First-principles data

formula	space group	system	functional	remark	result	observed
Cd2SbPS6	-	Sb_Cd^0 defect in a sheet, calculated in a cell of 30 atoms	r2SCAN+D3(BJ)	doubtful	work function φ 4.65 eV	-
CdPb3S4	R-3m, rhombohedral	-	PET-OMat-S (machine-learned potential)	-	volume per atom 25.4 Å³/atom	-
In2Ga3As5	R3m	(11-20) surface, 6.2 Å film	PBEsol	-	calculated band gap 0.27 eV	Ga0.6In0.4As (alloy, F-43m): band gap = 0.9 eV (polycrystal, direct, n-type, extrapolated to 0 K, optical absorption)
Ga6AlAs7	Cm	neutral As vacancy (site 6 of 7), 42-atom cell, from the pure elements	revPBE	doubtful: it includes the strain energy of another functional's geometry	defect formation enthalpy ΔHf 2.43 eV	-
Zn2SiGeAs4	I-4, tetragonal	Fe_Ge defect, 1 in every 4 substituted	r²SCAN	-	unit-cell edge length a 5.620 Å; unit cell dimension c 11.10 Å; doped-site bond distance d_avg, averaged over the 4 nearest neighbours 2.402 Å; relative change in volume per atom -0.395 %	-
Mo2Nb2Ge3Si5	Amm2, orthorhombic	V_Si^0 defect (next to 1 Ge, 3 Mo, 2 Nb and 4 Si), pure-element reservoirs, 36-atom supercell	r²SCAN	-	defect formation enthalpy ΔHf 2.98 eV	-
SnSi3C2Ge2	Pmm2, orthorhombic	Sb_Ge defect (2-fold site), at a (001) biaxial strain of +3% (ordered structure's axes), site fraction 1/8	optB88-vdW	-	N(E) within ~0.4 eV of EF 0.226 states/eV per atom	-
w-BN(10-10) surface	-	d_slab = 11.1 Å	PBEsol	doubtful: it includes the strain energy of another functional's geometry	specific surface energy 2.58 J m⁻²	-
epsilon-TaN(10-10) surface	P-62m, hexagonal	d_slab = 12.0 Å	PBEsol	-	work function φ 4.42 eV	TaN (phase not stated): work function = 4.3 eV (film, approximate, gate metal)
AlGa3BAs5	R3m	-	GFN1-xTB (tight binding)	-	volume per atom 21.7 Å³/atom	-
AlGa2As2Sb	Cm, monoclinic	Ge_Sb defect, 1 in every 6 substituted	PET-OMat-S+D3(BJ) (machine-learned potential)	-	substitution energy E_sub 0.36 eV	-
alpha-LiSiNO(100) surface	-	d_slab = 5.2 Å	WC	-	calculated band gap 3.55 eV	-
NbTaN2	C2, monoclinic	-	PBE	doubtful	effective mass of electrons 0.48 m₀	-
AlInNSb	R3m, rhombohedral	O_N defect, 1 in every 7 substituted	LDA	doubtful	N(E) within ~0.4 eV of EF 0.283 states/eV per atom	-
Ti2SrBaO6	P4mm, tetragonal	N_O defect (site 4 of 4), dopant: N, 16.7%	WC	-	cell spin magnetic moment 1 Bohr magnetons; maximum spin magnetic moment on a single atom 0.536 Bohr magnetons	-
SnPb2Se3(100) surface	Immm, orthorhombic	d_slab = 8.5 Å	PBE	-	EA 3.52 eV	-
HfB2	-	thin (11-20)-oriented layer, t ≈ 8 Å, outermost Hf atoms replaced with Lu	r²SCAN	-	work function φ 3.26 eV	-
orthorhombic InAgS2(110) surface	-	d_slab = 10.6 Å	HSE06@PBE	-	calculated band gap 1.82 eV	bulk InAgS2 (Pna21): band gap = 1.98 eV (300 K, polarized electroreflectance)
TiTaNbO6	C2/m	neutral Nb-on-Ta antisite (site 1 of 2), 36-atom cell, from the pure elements	PBEsol	-	defect formation enthalpy ΔHf 0.61 eV	-
cubic BAs(110) surface	F-43m, cubic	d_slab = 11.8 Å	r²SCAN	-	EA 4.89 eV	-
Al2Li3Pd3	Pmm2, orthorhombic	Li_Al^0 defect (site 2 of 2), calculated in a cell of 32 atoms	r²SCAN	-	N(E) within ~0.4 eV of EF 0.367 states/eV per atom	-
Ni9PtFe2	Cmmm, orthorhombic	Al_Ni defect (site 4 of 4), dopant: Al, 11.1%	PBEsol	doubtful	N(E) within ~0.4 eV of EF 1.053 states/eV per atom; cell spin magnetic moment 9.459 Bohr magnetons; maximum spin magnetic moment on a single atom 2.685 Bohr magnetons	-
PtSn2S2Se4	Cm, monoclinic	nanosheet, 1-layer	PBE+D3(BJ)	-	formation energy -0.33 eV/atom	-
anhydrite (CaSO4)	Cmcm	(001) surface, 7.0 Å film	r²SCAN	-	EA 1.21 eV	-